Calculated properties

r2SCAN gives substitutional carbon on the silicon site (C$_\text{Si}$) in HfSiW (Pnma) (1 in 8) a unit cell dimension a of 6.828 Å, a unit-cell parameter b of 3.481 Å, a lattice parameter c of 8.089 Å, an avg. dopant–NN distance (9 neighbors) of 2.570 Å and a volume change per atom of -2.430 %.
r2SCAN predicts that substitutional indium on the cadmium site (In$_\text{Cd}$) in CdMgS$_6$Zn$_4$ (R3m) (1 in 4) has a unit cell dimension a of 3.886 Å, a lattice parameter c of 58.12 Å, an avg. dopant–NN distance (4 neighbors) of 2.593 Å and a volume change per atom of 0.606 %.
r2SCAN gives RbNaZnS2 (C2/c) a unit cell dimension a of 8.076 Å, a unit-cell parameter b of 11.72 Å and a lattice parameter c of 6.423 Å.
rVV10 predicts that substitutional silicon on the antimony site (Si$_\text{Sb}$) in tetradymite-type Sb$_2$SeTe$_2$ (R-3m) (1 in 14) has a unit cell dimension a of 4.266 Å, a lattice parameter c of 30.35 Å, an avg. dopant–NN distance (6 neighbors) of 2.922 Å and a volume change per atom of -1.341 %.
r2SCAN+D3(BJ) gives hexagonal N$_3$W$_2$ a unit cell dimension a of 2.888 Å and a lattice parameter c of 15.43 Å. Experiment gives it a = 2.89, c = 15.286 Å.
PBEsol gives In5Ga2P2As5 (Imm2) a unit cell dimension a of 4.173 Å, a unit-cell parameter b of 29.18 Å and a lattice parameter c of 5.907 Å.
r2SCAN predicts that Br substituting for Se in Pd8Zn2Se (P4/mmm) (1 in 4) has a unit cell dimension a of 3.898 Å, a lattice parameter c of 11.12 Å, an avg. dopant–NN distance (8 neighbors) of 2.636 Å and a volume change per atom of 0.809 %.
r2SCAN gives substitutional hafnium on the indium site (Hf$_\text{In}$) (next to 2 As and 2 Sb) in As$_3$GaIn$_3$Sb (Pm) (1 in 12) a unit cell dimension a of 7.515 Å, a unit-cell parameter b of 4.308 Å, a lattice parameter c of 7.548 Å, an avg. dopant–NN distance (4 neighbors) of 2.678 Å and a volume change per atom of 0.450 %.
HSE06 predicts that Br$_5$GaK$_4$ (I4) has a unit cell dimension a of 10.45 Å and a lattice parameter c of 6.642 Å.
r2SCAN predicts that VCu5Al2 (Pmmm) has a unit cell dimension a of 4.138 Å, a unit-cell parameter b of 4.138 Å and a lattice parameter c of 5.891 Å.
r2SCAN predicts that GaIn3Sb3As (Pm) has a unit cell dimension a of 7.787 Å, a unit-cell parameter b of 4.485 Å, a lattice parameter c of 7.764 Å, a ρ of 5.552 g cm⁻³, an average nearest-neighbor distance ⟨d$_{NN}$⟩ of 2.675 Å and an average nearest-neighbor distance around Sb (CN = 4) of 2.779 Å.
r2SCAN predicts that Ca substituting for Mg in MgRuIrGe (F-43m) (1 in 8) has a unit cell dimension a of 6.093 Å, an avg. dopant–NN distance (8 neighbors) of 2.723 Å and a volume change per atom of 1.806 %.
PBEsol gives Al substituting for Se (3-fold site) in Bi2Se3O10 (C2/c) (1 in 6) a unit cell dimension a of 16.23 Å, a unit-cell parameter b of 7.377 Å, a lattice parameter c of 8.251 Å, an avg. dopant–NN distance (3 neighbors) of 1.747 Å and a volume change per atom of 3.396 %.
r2SCAN gives η2-AlCu (C2/m) a unit cell dimension a of 11.98 Å, a unit-cell parameter b of 4.062 Å, a lattice parameter c of 6.853 Å and a β (conventional cell) of 124.9 °.
r2SCAN predicts that substitutional iodine on the selenium site (I$_\text{Se}$) in AgAl$_3$As$_2$Se$_2$ (P-4m2) (25% I) has a unit cell dimension a of 4.039 Å, a lattice parameter c of 12.13 Å, an avg. dopant–NN distance (4 neighbors) of 2.962 Å and a volume change per atom of 4.004 %.
r2SCAN predicts that substitutional molybdenum on the silicon site (Mo$_\text{Si}$) (site 3 of 3) in 6H-CSi (1 in 24) has a unit cell dimension a of 3.095 Å, a lattice parameter c of 15.18 Å, an avg. dopant–NN distance (4 neighbors) of 2.028 Å and a volume change per atom of 1.610 %.
r2SCAN predicts that Al substituting for Pb in La2Pd2Pb (P4/mbm) (1 in 6) has a unit cell dimension a of 7.977 Å, a lattice parameter c of 3.946 Å, an avg. dopant–NN distance (14 neighbors) of 3.409 Å and a volume change per atom of -0.804 %.
PBEsol gives Y substituting for La in LaGa2 (Cmmm) (under -2.4% of biaxial strain in the (11-20) plane, 25% Y) a unit cell dimension a of 4.267 Å, a unit-cell parameter b of 7.262 Å, a lattice parameter c of 4.263 Å, an avg. dopant–NN distance (12 neighbors) of 3.232 Å and a volume change per atom of -1.192 %.
r2SCAN predicts that SiW (P4/nmm) has a unit cell dimension a of 3.167 Å and a lattice parameter c of 5.578 Å.
r2SCAN gives AsCsPb (Cm) a unit cell dimension a of 7.594 Å, a unit-cell parameter b of 4.393 Å and a lattice parameter c of 7.309 Å.
PBEsol predicts that substitutional gadolinium on the yttrium site (Gd$_\text{Y}$) in B$_6$Y (Pm-3m) (1 in 8) has a unit cell dimension a of 4.077 Å, an avg. dopant–NN distance (24 neighbors) of 2.996 Å and a volume change per atom of 0.107 %.
r2SCAN gives substitutional cobalt on the ruthenium site (Co$_\text{Ru}$) in Mg$_2$Pt$_9$Ru (P4/mmm) (1 in 4) a unit cell dimension a of 3.918 Å, a lattice parameter c of 11.78 Å and an avg. dopant–NN distance (12 neighbors) of 2.754 Å.
r2SCAN gives AlO$_6$ScY$_2$ (R-3) a unit cell dimension a of 5.483 Å, a lattice parameter c of 13.08 Å, a ρ of 5.060 g cm⁻³, an average nearest-neighbor distance ⟨d$_{NN}$⟩ of 1.986 Å and a minimum interatomic distance of 1.904 Å.
r2SCAN gives Hf$_4$NiSi (P4/mcc) a unit cell dimension a of 6.479 Å and a lattice parameter c of 5.210 Å.
r2SCAN predicts that substitutional gold on the palladium site (Au$_\text{Pd}$) in CoPdScZn (F-43m) (1 in 8) has a unit cell dimension a of 6.199 Å, an avg. dopant–NN distance (8 neighbors) of 2.722 Å and a volume change per atom of 4.049 %.
HSE06 predicts that Ga$_2$InP$_2$Sb (Imm2) has a unit cell dimension a of 4.092 Å, a unit-cell parameter b of 4.130 Å, a lattice parameter c of 17.57 Å, a ρ of 4.898 g cm⁻³, an average nearest-neighbor distance ⟨d$_{NN}$⟩ of 2.473 Å and a minimum interatomic distance of 2.418 Å.
HSE06 gives Cs$_3$HO$_8$Se$_2$ (C2/m) a unit cell dimension a of 11.43 Å, a unit-cell parameter b of 6.353 Å, a lattice parameter c of 8.838 Å, a ρ of 3.948 g cm⁻³, an average nearest-neighbor distance ⟨d$_{NN}$⟩ of 1.867 Å and a β (conventional cell) of 116.0 °. Measurements on it find a = 10.901, b = 6.391, c = 8.448 Å (295 K, powder X-ray diffraction, on the paper's own axes).
r2SCAN predicts that Sr3Zn8Ga3 (C2/m) has a unit cell dimension a of 13.80 Å, a unit-cell parameter b of 9.811 Å and a lattice parameter c of 4.398 Å.
r2SCAN gives substitutional boron on the oxygen site (B$_\text{O}$) (next to 1 Ru) in Ba$_3$BiO$_9$Ru$_2$ (P-3m1) (1 in 18) a unit cell dimension a of 5.894 Å, a lattice parameter c of 7.361 Å, an average distance from the dopant atom to the nearest neighboring atom of 1.766 Å and a volume change per atom of 3.157 %.
r2SCAN gives InGaO3 (P61) a unit cell dimension a of 6.006 Å, a lattice parameter c of 15.22 Å, a ρ of 4.872 g cm⁻³, an average nearest-neighbor distance ⟨d$_{NN}$⟩ of 1.887 Å and an average nearest-neighbor distance around In (CN = 5) of 2.133 Å.
r2SCAN predicts that CHfNZr (P3m1) has a unit cell dimension a of 3.214 Å, a lattice parameter c of 11.01 Å, a ρ of 9.965 g cm⁻³, an average nearest-neighbor distance ⟨d$_{NN}$⟩ of 2.283 Å and a minimum interatomic distance of 2.261 Å.
PBEsol gives substitutional sulfur on the phosphorus site (S$_\text{P}$) in Ba$_2$P (Cmce) (1 in 8) a unit cell dimension a of 4.541 Å, a unit-cell parameter b of 7.796 Å, a lattice parameter c of 15.93 Å, an avg. dopant–NN distance (6 neighbors) of 3.147 Å and a volume change per atom of -1.951 %.